First-principles data

Within PET-MAD-S 1.6 (machine-learned potential), CsIF6 (R-3) is found to have a ΔH_f of -2.08 eV atom⁻¹.
Within PET-OMAD-S (machine-learned potential), monoclinic Sr4GeSeCl2 (P2/m, No. 10) is found to have a ΔH_f of -1.63 eV atom⁻¹.
orthorhombic Ti-W-Al-Cu compound Ti2W10Al3Cu (Fmm2, No. 42) was studied in HSE06, where its volume per atom equals 15.2 Å^3/atom.
Tl2CdPbS4 (I-42m) was studied in HSEsol, where its CBM effective mass equals 0.44 m_0.
Within HSE06, rhombohedral V-Mn-Co-Sn compound V2Mn3CoSn2 (R3m, No. 160) (remark: doubtful) is found to have a calculated bandgap energy of 0.80 eV.
Within mBJ, hexagonal Hf2N2Se (P63/mmc, No. 194) (-1.6% equibiaxial strain in (0001)) is found to have a CBM effective mass of 0.43 m_0.
Within MS1, KBiSe2 (P4/mbm) is found to have a volume per atom of 30.7 Å^3/atom. In experiments on KBiSe2 (R-3m), the volume is 30.22 Å³/atom (298 K, diffraction).
triclinic C7H10O5 (P1, No. 1) (under an applied pressure of 2 GPa) was studied in r2SCAN+D3(BJ), where its longest C–neighbour distance in the first coordination sphere equals 1.496 Å and its dilatation ΔV/V equals -10.96 %.
Within r2SCAN+D3(BJ), orthorhombic GeI3F (Pnma, No. 62) (under an applied pressure of 4.5 GPa) is found to have a volume per atom of 29.6 Å^3/atom.
Within SevenNet-l3i5 (machine-learned potential), tetragonal V-Nb-Mn compound V3NbMn2 (P4/mmm, No. 123) is found to have a bulk elastic modulus of 190 GPa.
Y5Ti3N8 (R-3m) (+1.6% uniaxial strain along [1-100], other dimensions held) was studied in HISS, where its mean density of states in a window of roughly ±0.4 eV centred on E_F equals 0.218 states/eV per atom, its strain energy equals 4.042 meV per atom and its uniaxial stress (tension positive) equals 6.507 GPa.
Within OFR2, Sn2Ge5Si (Pmm2) is found to have a calculated bandgap energy of 0.00 eV.